Computed values

| formula | space group | case | theory | remark | electrical resistivity at 300 K [uOhm cm] | expt. |
|---|---|---|---|---|---|---|
| HfRh$_{6}$Ga | P4/mmm | - | PBEsol | - | 23.2 | - |
| TiPt2 | Cmcm | - | PBEsol | - | 64.2 | - |
| CaSc$_{2}$Te$_{3}$ | P$\bar{3}$m1 | cell parameters taken from CaY$_{2}$Te$_{3}$ | PBEsol | - | 101.1 | - |
| Ta$_{5}$V | Cmmm | - | PBEsol | - | 20.3 | - |
| Y$_{3}$C$_{2}$ | P$\bar{3}$m1 | - | r2SCAN | doubtful | 39.9 | - |
| Hf4RhCu | P4/mmm | - | r2SCAN | - | 25.3 | - |
| AgRh$_{2}$Si | P4/mmm | - | r2SCAN | - | 9.2 | - |
| β-tin | I4$_{1}$/amd | (100) plane strained biaxially by +2.4%, remaining dimensions unchanged | r2SCAN | - | 15.9 | unstrained Sn (I41/amd): resistivity = 11.5 μΩ cm (polycrystal, 273 K, handbook value) |
| TaNbV$_{2}$C$_{2}$ | P3m1 | - | r2SCAN | - | 25.7 | - |
| Ta$_{4}$GaZnC$_{2}$ | P$\bar{6}$m2 | - | r2SCAN | - | 28.7 | - |
| Nb$_{2}$WAl$_{3}$ | R$\bar{3}$m | - | r2SCAN | - | 61.7 | - |
| CoSi$_{2}$Al$_{6}$ | P$\bar{6}$2m | - | r2SCAN | - | 12.1 | - |
| TaNi$_{2}$Cu | I4/mmm | - | PBEsol | - | 46.3 | - |
| Ru$_{2}$CuAl$_{6}$ | P$\bar{3}$m1 | - | PBEsol | - | 24.0 | - |
| NbCoSi | P$\bar{6}$2m | - | r2SCAN | doubtful | 162.4 | - |
| Y$_{4}$RuCu$_{3}$ | P4/mmm | - | PBEsol | - | 21.5 | - |